First-principles data

With DFT-HSE06, we obtain for CaCN2 [R-3m] an atomic volume of 14.6 Å3/atom. When CaCN2 (R-3m) is measured, the volume is 14.54 Å³/atom (diffraction).
With DFT-r2SCAN, we obtain for Ca3Pd4Si4N3 [I4/mmm, No. 139] an atomic volume of 15.8 Å3/atom.
Calculations on AlSiCN [P3m1, No. 156] with DFT-r2SCAN yield an atomic volume of 10.4 Å3/atom.
Calculations on Sc2GaTe [P63/mmc, No. 194] with DFT-r2SCAN yield an atomic volume of 23.2 Å3/atom.
With DFT-r2SCAN, we obtain for K2HoWO4(PO4) [Ibca, No. 73] an atomic volume of 15.7 Å3/atom. Measurements on it find a volume of 15.83 Å³/atom (293 K, diffraction).
With DFT-r2SCAN, we obtain for LiErO2 [P21/c, No. 14] an atomic volume of 12.4 Å3/atom. When it is measured, the volume is 12.66 Å³/atom (diffraction).
With DFT-r2SCAN, we obtain for ScZr4N6 [C2/m, No. 12] an atomic volume of 12.8 Å3/atom.
Calculations on β-indium monoselenide with DFT (LDA) yield an atomic volume of 28.0 Å3/atom.
Calculations on YPt2Zn9 [I41/amd] with DFT-r2SCAN yield an atomic volume of 15.6 Å3/atom.
Calculations on Fe3Co [P4/mmm, No. 123] with DFT-r2SCAN yield an atomic volume of 11.5 Å3/atom.
With r²SCAN+rVV10, we obtain for CaSn2O3 [Pcca, No. 54] an atomic volume of 21.3 Å3/atom.
With r²SCAN+rVV10, we obtain for zinc-blende GaP [F-43m] an atomic volume of 20.1 Å3/atom. In experiments on it, the volume is 20.24 Å³/atom (diffraction).
With DFT-r2SCAN, we obtain for ThNi2Ge2 [I4/mmm, No. 139] an atomic volume of 16.8 Å3/atom.
With DFT-r2SCAN, we obtain for NiRhSn4 [P4/mmm, No. 123] an atomic volume of 20.6 Å3/atom.
With r²SCAN+rVV10, we obtain for La5Sb4S [I4/m] an atomic volume of 32.9 Å3/atom.
Calculations on LaRu4Sb12 [Im-3, No. 204] with DFT-PBEsol yield an atomic volume of 23.4 Å3/atom.
Calculations on AgCuZnSnTe4 [I-4, No. 82] with DFT-r2SCAN yield an atomic volume of 30.4 Å3/atom.
Calculations on delta-Ni5Ga3 with DFT-r2SCAN yield an atomic volume of 11.5 Å3/atom. Experiment gives it a volume of 11.92 Å³/atom (diffraction).
With DFT-HSE06, we obtain for TmAuW2O8 [P2/c, No. 13] an atomic volume of 13.3 Å3/atom.
With r²SCAN+rVV10, we obtain for CdAlSbTe [Pmm2] (no spin) an atomic volume of 31.7 Å3/atom.
Calculations on Ag2HgGeTe3S [P1] with r²SCAN+rVV10 yield an atomic volume of 28.7 Å3/atom.
With r²SCAN+rVV10, we obtain for MgSi2O5 [P-1] an atomic volume of 9.1 Å3/atom.
Calculations on Co2Sn3Te3 [R-3, No. 148] with DFT-r2SCAN yield an atomic volume of 23.8 Å3/atom.
Calculations on Sc7Rh2Te2 [Imm2, No. 44] with DFT-r2SCAN yield an atomic volume of 22.0 Å3/atom.